DFT results

When VSiC2 (space group P3m1) (-1% uniaxial strain along [11-20]) is calculated with MACE-MPA-0 (machine-learned potential), the cell volume per atom is 11.0 Å3/atom.

We ran HSE06 hybrid DFT on Sr2PtAg (space group R3m) and found that its cell volume per atom is 35.5 Å3/atom.

We ran rev-vdW-DF2 on trigonal SnVW2Te8 (space group P3m1) and found that its cell volume per atom is 26.6 Å3/atom.

When hexagonal In4AuNi7 (space group P-6m2) is calculated with SCAN (remark: doubtful: the cell isn't fully relaxed), the cell volume per atom is 14.2 Å3/atom.

We ran DFT (PBEsol) on tetragonal AlBaGeF (space group P4/nmm) and found that its cell volume per atom is 21.6 Å3/atom.

We ran DFT (PBEsol) on monoclinic TaBiBa2O6 ((010) biaxial strain, ε = -3%) and found that its cell volume per atom is 15.0 Å3/atom.

We ran PBEsol+D3 on triclinic C20H10N2 (space group P-1) (pressure: 4.5 GPa) and found that its cell volume per atom is 8.1 Å3/atom. In experiments on C20H10N2 (P-1) at ambient pressure, the volume is 10.24 Å³/atom (100 K, diffraction).

When tetragonal Al2Cu4Y (space group I4/mmm) ((001) biaxial strain, ε = -3.6%) is calculated with DFT (PBEsol), the cell volume per atom is 13.8 Å3/atom.

We ran DFT (PBEsol) on Ag2CdSnS4 (space group Ama2) and found that its cell volume per atom is 23.8 Å3/atom.

When monoclinic Ni3ZrGe2Si2 (space group Pm) is calculated with DFT (PBEsol), the cell volume per atom is 13.9 Å3/atom.

When IrNi5 (space group C2/m) is calculated with DFT (PBEsol), the cell volume per atom is 11.1 Å3/atom.

When trigonal Al2In2NAs3 (space group P3m1) is calculated with GFN1-xTB (tight binding), the cell volume per atom is 21.8 Å3/atom.

We ran optPBE-vdW on monoclinic InSe (space group C2/m) and found that its cell volume per atom is 28.9 Å3/atom.

When Ba2Ru3O8 (space group C2/m) (-1.2% biaxial strain in the (001) plane) is calculated with DFT (PBEsol), the cell volume per atom is 14.4 Å3/atom.

We ran r2SCAN meta-GGA on orthorhombic Mg2PbSe2Te (space group Immm) (uniaxial strain ε = +0.75% along [001]) and found that its cell volume per atom is 26.0 Å3/atom.

We ran HSE06 hybrid DFT on trigonal CaKSbCl6 (space group P312) and found that its cell volume per atom is 32.7 Å3/atom.

We ran PET-MAD-S 1.6 (machine-learned potential) on tetragonal Sn2CuBeAs4 (space group I-4) and found that its cell volume per atom is 23.0 Å3/atom.

When rhombohedral ZnAu2PdY4 (space group R-3m) (uniaxial strain ε = -2% along [11-20]) is calculated with PET-OMat-S (machine-learned potential), the cell volume per atom is 22.7 Å3/atom.

When tetragonal Ir3FeHf4 (space group I4/mmm) is calculated with SevenNet-0 (machine-learned potential), the cell volume per atom is 17.3 Å3/atom.

When Pb3Mg3SSe5 (space group P3m1) is calculated with HSE06 hybrid DFT, the cell volume per atom is 24.3 Å3/atom.

We ran r²SCAN+rVV10 on trigonal Sn4CuAuPd2 (space group P-3m1) and found that its cell volume per atom is 20.0 Å3/atom.

We ran DFT (PBEsol) on NbV3O10 (space group P1) and found that its cell volume per atom is 12.5 Å3/atom.

We ran PET-OMat-S (machine-learned potential) on trigonal HgPb7Se7Te (space group P3m1) and found that its cell volume per atom is 37.2 Å3/atom.

We ran HSE06 hybrid DFT on monoclinic PdNiZr4Ge2Si2 (space group Cm) and found that its cell volume per atom is 16.8 Å3/atom.